With HSE06 hybrid DFT, we obtain for La4Zn2O (I4/mmm) a calculated E_g of 0.00 eV.
Calculations on the (110) surface of Sr2IrGe (Amm2) (9.5 Å film) with HSE06 hybrid DFT yield a calculated E_g of 0.00 eV.
Calculations on the Cu2RhSe4 (001) surface (P2/m, monoclinic) (d_slab = 11.4 Å) with DFT (PBEsol) yield a calculated E_g of 0.00 eV.
Calculations on a two-dimensional structure of FGaS (Pnnm, orthorhombic) (1L) with HSE06+D3 yield a calculated E_g of 5.10 eV.
Measurements on CoGaMn2 (F-43m) find a band gap of 0 eV (metallic, no gap). With HSE06 hybrid DFT, we obtain for inverse Heusler CoGaMn2 a calculated E_g of 0.00 eV.
Calculations on SrCaAuP (Cm) with DD-PBE0 yield a calculated E_g of 0.93 eV.
Calculations on ordered Ga0.6Al0.4P0.6Sb0.4 (R3m, rhombohedral) with r2SCAN+SOC yield a calculated E_g of 0.00 eV.
With HSE06 hybrid DFT, we obtain for Au12InSb3 (Fmm2) a calculated E_g of 0.00 eV.
Calculations on ordered In0.375Ga0.125Al0.5As (Pm, monoclinic) with r2SCAN50 yield a calculated E_g of 3.68 eV.
With BEEF-vdW, we obtain for the SbScTe3 (010) surface (Pnma, orthorhombic) (d_slab = 8.4 Å) a calculated E_g of 0.84 eV.
Calculations on the CeOs2Si2 (100) surface (I4/mmm, tetragonal) (d_slab = 4.2 Å) with BEEF-vdW yield a calculated E_g of 0.00 eV.
Calculations on the ordered InP0.25Sb0.75 (11-20) surface (R3m, rhombohedral) (d_slab = 11.2 Å) with HSE06 hybrid DFT yield a calculated E_g of 1.11 eV.
Calculations on the (010) surface of ScZr2Au6 (C2/m) (7.7 Å film) with DFT (PBEsol) yield a calculated E_g of 0.00 eV.
Calculations on F6MnSr (R-3m, rhombohedral) with HSE06 hybrid DFT yield a calculated E_g of 5.37 eV.
With r2SCAN meta-GGA, we obtain for ordered OsSbTe0.75S0.25 (P1, triclinic) a calculated E_g of 0.98 eV.
With HISS, we obtain for ordered In0.5Ga0.5S0.5Se0.5 (Pmn2_1, orthorhombic) a calculated E_g of 2.22 eV.
Calculations on Fe3RuZn12 (Amm2, orthorhombic) with HSE06 hybrid DFT (remark: not the ground state) yield a calculated E_g of 0.00 eV.
Calculations on K3BP2 (C2/c) with HSE06 hybrid DFT yield a calculated E_g of 2.35 eV.
With HSEsol, we obtain for a (010) film of CoPt3Ni3 (about 7 Å thick (on the ordered crystal's own axes)) a calculated E_g of 0.00 eV.
With BLYP, we obtain for LaO2 (Immm, orthorhombic) a calculated E_g of 2.97 eV.
With HISS, we obtain for ordered Hf0.8Zr0.2Se2 (C2/m, monoclinic) a calculated E_g of 1.41 eV.
With LDA+U, we obtain for the F4MnZn (010) surface (P2_1/c, monoclinic) (d_slab = 4.8 Å) (remark: not the ground state) a calculated E_g of 2.84 eV.
With DD-r2SCANH, we obtain for Cu3VSSe3 (R3m) a calculated E_g of 1.93 eV.
Calculations on the Ga2Rh2Sr (100) surface (P4/nmm, tetragonal) (d_slab = 8.7 Å) with HSE06 hybrid DFT yield a calculated E_g of 0.00 eV.
Calculations on the FeHf4 (100) surface (I4/m, tetragonal) (d_slab = 11.5 Å) with HSE06 hybrid DFT yield a calculated E_g of 0.00 eV.
With DFT (PBEsol), we obtain for the Pb3Se5Sn2 (010) surface (Immm, orthorhombic) (d_slab = 9.1 Å) a calculated E_g of 0.47 eV.
Calculations on the (11-20) surface of Co3PtCu3 (R3m) (6.4 Å film) with DFT (PBEsol) yield a calculated E_g of 0.00 eV.
Calculations on Ag2Cu7Al3 (Imm2) with HISS yield a calculated E_g of 0.00 eV.
Calculations on the AlLa5Mg4 (110) surface (P4/mmm, tetragonal) (d_slab = 5.5 Å) with r2SCAN+SOC yield a calculated E_g of 0.00 eV.
Calculations on a (001) film of Nb (about 14 Å thick, with Ta for the outermost Nb) with HSE12 yield a calculated E_g of 0.00 eV.
With DFT-LDA, we obtain for AsO4Tl3 (P6_3, hexagonal) a calculated E_g of 2.51 eV.
With BLYP, we obtain for SnGe6Se5Te2 (Imm2) a calculated E_g of 0.26 eV.